First-principles data

Na$_{3}$Ca$_{3}$AlAs$_{4}$ (P6$_{3}$mc) by HSE06 -> V/N 25.1 Å^3/atom; vs lab value: volume 25.07 Å³/atom (diffraction)
cubic perovskite SrCrO$_{3}$ by r²SCAN -> V/N 11.1 Å^3/atom
LiAlGeS$_{4}$ (I-4) by r2SCAN+rVV10 -> V/N 21.0 Å^3/atom
Li2FeW2O8 (P-1) by r2SCAN+U -> V/N 10.6 Å^3/atom
GaZrNbO$_{6}$ (P4$_{2}$nm) by r²SCAN -> V/N 11.5 Å^3/atom
CaBeAs2 (Fmm2) by r²SCAN -> V/N 19.2 Å^3/atom
TiFeSi (P-62m) by r²SCAN -> V/N 13.2 Å^3/atom; vs lab value: TiFeSi (Ima2): volume 13.23 Å³/atom (diffraction)
CaTiF$_{5}$ (C2/c) by r2SCAN+U+rVV10 -> V/N 14.8 Å^3/atom; vs lab value: volume 14.94 Å³/atom (293 K, diffraction)
ScBO3 (Cmcm) by r²SCAN -> V/N 9.5 Å^3/atom; vs lab value: ScBO3 (R-3c): volume 9.93 Å³/atom (diffraction)
Na$_{2}$PtS$_{2}$ (Cmc2$_{1}$) by HSE06+D3 -> V/N 18.6 Å^3/atom
SrAg$_{8}$Ga$_{4}$ (I4/mmm) by r²SCAN -> V/N 18.2 Å^3/atom
TiAsTe (Immm) by revTPSS -> V/N 19.7 Å^3/atom; vs lab value: volume 20.00 Å³/atom (153 K, diffraction)
CaCd$_{2}$P$_{2}$ (P-3m1) by r2SCAN+rVV10 -> V/N 22.1 Å^3/atom; vs lab value: volume 22.28 Å³/atom (diffraction)
NdSb3Te6 (R3m) by r2SCAN+rVV10 -> V/N 33.9 Å^3/atom
Ni$_{3}$Zn (I4/mmm) by r²SCAN -> V/N 11.0 Å^3/atom
Sc5SbTe5 (C2/m) by r²SCAN -> V/N 27.4 Å^3/atom
Rb$_{3}$Mn$_{2}$F$_{7}$ (I4/mmm) by r2SCAN+U -> V/N 16.7 Å^3/atom
V3Rh5 (Amm2) by OFR2 -> V/N 13.3 Å^3/atom
Cu2MgSiS4 (Pmn21) by r²SCAN -> V/N 18.6 Å^3/atom; vs lab value: volume 18.83 Å³/atom (293 K, diffraction)
IrSbTe (P2$_{1}$3) by HSE06 -> V/N 21.9 Å^3/atom
Cd$_{4}$OS$_{3}$ (Pmn2$_{1}$) by r2SCAN+rVV10 -> V/N 22.4 Å^3/atom
RbAg$_{2}$FeV$_{2}$O$_{8}$ (P-3) by r2SCAN+U -> V/N 13.7 Å^3/atom
BPS$_{4}$ (I222) by r2SCAN+rVV10 -> V/N 21.7 Å^3/atom; vs lab value: volume 22.15 Å³/atom (diffraction)
NaBaNb$_{2}$O$_{6}$ (P4/mmm) by r²SCAN -> V/N 13.1 Å^3/atom
In$_{2}$Ti$_{5}$N$_{3}$ (R-3m) by r²SCAN -> V/N 13.3 Å^3/atom
VReOF$_{5}$·4H$_{2}$O (P2$_{1}$) by r2SCAN+U+rVV10 -> V/N 8.9 Å^3/atom
K2Mg3F8 (C2/m) by r²SCAN -> V/N 14.7 Å^3/atom
SrPd$_{3}$O$_{6}$ (Cmmm) by r²SCAN -> V/N 12.1 Å^3/atom